Crystal & Symmetry & Functional & Remark & Result & experiment \\
\hline
MnAsS & Pmn2$_1$, orthorhombic & r2SCAN meta-GGA & metallic, and in good metals electrons carry most of the heat & bulk over shear modulus 1.74; longitudinal sound speed 4.86 km/s; transverse sound speed 2.77 km/s; mean sound speed 3.08 km/s; Debye temperature 345 K; minimum lattice thermal conductivity 0.82 W/(m K) & - \\
Ca$_3$PtAl$_3$ & C2/m, monoclinic & r2SCAN meta-GGA & - & unscreened plasma energy of free electrons 3.56 eV; least unscreened plasma energy over polarisations 2.19 eV; lowest plasmon 11.97 eV; plasmonic quality −ε1/ε2 at 633 nm 0.64; sunlight absorbed by an opaque piece 36 %; daylight through a 10 nm film 36 % & - \\
Ba$_2$Rh$_4$InSn & P$\bar{3}$m1, trigonal & r2SCAN meta-GGA & - & mean Bader charge (Ba) 1.26 e; mean Bader charge (Rh) -0.73 e; mean Bader charge (In) 0.29 e; mean Bader charge (Sn) 0.09 e & - \\
Cs$_2$In$_3$ & I4/mmm, tetragonal & r2SCAN meta-GGA & - & bulk over shear modulus 1.46; longitudinal sound speed 2.59 km/s; transverse sound speed 1.55 km/s; mean sound speed 1.72 km/s; Debye temperature 148 K; minimum lattice thermal conductivity 0.27 W/(m K) & - \\
SrLaON & P4/mmm, tetragonal & HSE06 hybrid DFT & - & calculated band gap 1.16 eV & - \\
RbUBr$_5$ & C2/c, monoclinic & r2SCAN+U & - & energy above hull 36 meV/atom; density 4.22 g/cm³ & - \\
FeAt$_2$ & Ibam, orthorhombic & r2SCAN+rVV10 & - & Neel temperature 333 K; mean field temperature 1260 K; Curie Weiss temperature 1130 K & - \\
Ag$_2$CdSiSe$_4$ & I$\bar{4}$2m, tetragonal & HSE06 hybrid DFT & - & calculated band gap 1.40 eV & - \\
Na$_2$TlCl$_3$ & Pmc2$_1$, orthorhombic & r2SCAN+rVV10 shifted to the HSE06 gap & - & refractive index at 589 nm (along a) 1.87; refractive index at 589 nm (along b) 1.86; refractive index at 589 nm (along c) 1.88 & - \\
CeAuGe & P6$_3$/mmc, hexagonal & r2SCAN meta-GGA & - & volume 23.3 Å³ per atom & CeAuGe (P63mc): volume 22.79 Å³/atom (diffraction) \\
YCo$_2$Al$_5$ & Immm, orthorhombic & r2SCAN meta-GGA & - & elastic constant (C11) 164 GPa; elastic constant (C12) 75.4 GPa; elastic constant (C13) 67.3 GPa; elastic constant (C22) 193 GPa; elastic constant (C23) 89.1 GPa; elastic constant (C33) 150 GPa & - \\
KNiPaTe$_3$ & P2$_1$/m, monoclinic & r2SCAN+rVV10 & - & energy of formation -0.89 eV per atom & - \\